{"formula": "delafossite CuInO2", "sg": "R-3m", "xc": "MACE-MPA-0 (machine-learned potential)", "mean atomic volume [Å3/atom]": 14.4, "observed": "volume 13.60 Å³/atom (diffraction)"}
{"formula": "In2AlSb3", "sg": "P3m1", "xc": "vdW-DF2", "mean atomic volume [Å3/atom]": 38.0}